Calculated properties

Task: estimate the PET-MAD-S 1.6 (machine-learned potential) result for ordered In0.5Ga0.5P in P3m1, No. 156 (-1.2% biaxial strain in the (0001) plane) (remark: without LO-TO splitting).
Answer: highest zone-center phonon frequency 358 cm⁻¹
In experiments on unstrained In0.5Ga0.5P (alloy, F-43m), the highest zone-centre phonon is 372 cm⁻¹ (infrared transmission).

Q: What does r²SCAN give for BInN2 in P3m1, No. 156?
A: The mean electron effective mass is 0.20 electron masses.

Q: What does vdW-DF2 give for TiRu2IrO8 in P2/m (+0.8% uniaxial strain along [100])?
A: The volume is 11.4 Å³ per atom.

Task: estimate the r²SCAN result for AgCu2Sb in R-3m, No. 166 (at 4.5 GPa).
Answer: lattice constant a 4.480 Å, lattice constant c 21.92 Å, density 9.328 g/cm³ and mean distance to the nearest neighbour 2.621 Å

Q: What does LDA give for KAlRu2O6 in Imm2?
A: The volume is 10.4 Å³ per atom.

Q: What does WC give for HfO4Sn in P-4m2, No. 115 (remark: doubtful: it includes the strain energy of another functional's geometry)?
A: The formation energy is -2.61 eV per atom.

Q: What does PET-MAD-S 1.6 (machine-learned potential) give for As5GaIn6N2 in R3m, No. 160 (remark: without LO-TO splitting)?
A: The highest zone-center phonon frequency is 529 cm⁻¹.

Task: estimate the WC result for PbGeI4 in C2/m.
Answer: hole mass (harmonic mean over directions) 0.780 m_e

Q: What does RPBE give for B2BaGa2 in I4/mmm, No. 139?
A: The density of states within about 0.2 eV of the Fermi level is 0.447 states/eV per atom.

Task: estimate the GGA-PBEsol result for MoS8Sn3 in R-3m, No. 166 (remark: not the ground state).
Answer: net magnetic moment 0.13 μB per atom

Task: estimate the GGA-PBEsol result for ordered Hf0.5Zr0.5Se2 in P21/m, No. 11.
Answer: shear modulus (Hill average) 33.25 GPa, Young's modulus (Hill average) 86.16 GPa, Poisson's ratio (Hill average) 0.296, longitudinal speed of sound in a polycrystal 3.977 km/s and transverse speed of sound in a polycrystal 2.143 km/s

Q: What does GGA-PBE give for GeHfO8SiSn in Imm2, No. 44?
A: The mean electron effective mass is 0.30 electron masses.

Q: What does r²SCAN give for ordered Sn0.0625Ge0.1875Si0.75 in R3m, No. 160 (+0.75% biaxial strain in the (0001) plane)?
A: The strain normal to the (0001) plane is -0.279 %.

Q: What does HSE06@PBE give for CdO8W2Zn in P2, No. 3 (+1% uniaxial strain along [010])?
A: The theoretical smallest direct gap is 4.761 eV.

Task: estimate the r2SCAN+rVV10 result for AgIrMo4Pt2 in Pmm2, No. 25.
Answer: volume 15.2 Å³ per atom

Task: estimate the GGA-PBE result for HfTi2C3 in I4/mmm.
Answer: volume 11.1 Å³ per atom

Task: estimate the PET-MAD-S 1.6 (machine-learned potential) result for AsGaInN in P3m1, No. 156.
Answer: elastic constant C44 30.39 GPa, Poisson's ratio (Hill average) 0.376, Vickers hardness (empirical estimate) 3.208 GPa, longitudinal speed of sound in a polycrystal 4.222 km/s, transverse speed of sound in a polycrystal 1.885 km/s and elastic Debye temperature 237.3 K

Task: estimate the GGA-PBE result for a sheet of GeP.
Answer: electron affinity 3.94 eV

Task: estimate the GGA-PBE result for TaSiC2 in P3m1 (-1.2% uniaxial strain along [0001]).
Answer: density of states within about 0.2 eV of the Fermi level 0.254 states/eV per atom

Task: estimate the GGA-PBE result for Ni12P7V2 in P-6, No. 174.
Answer: formation energy -0.55 eV per atom

Q: What does PET-OMat-S (machine-learned potential) give for ordered Sn0.625Ge0.375 in Cm, No. 8 (+1% uniaxial strain along [010])?
A: The volume is 31.9 Å³ per atom.

Task: estimate the PET-OMat-S (machine-learned potential) result for ordered Sn0.75Ge0.25O2 in C2/m, No. 12 (-3% biaxial strain in the (001) plane).
Answer: volume 11.6 Å³ per atom

Task: estimate the SevenNet-0 (machine-learned potential) result for ordered Hf0.5Ti0.5O2 in P-421m, No. 113.
Answer: volume 11.7 Å³ per atom

Q: What does LDA give for In3GaO6 in R3?
A: The volume is 11.5 Å³ per atom.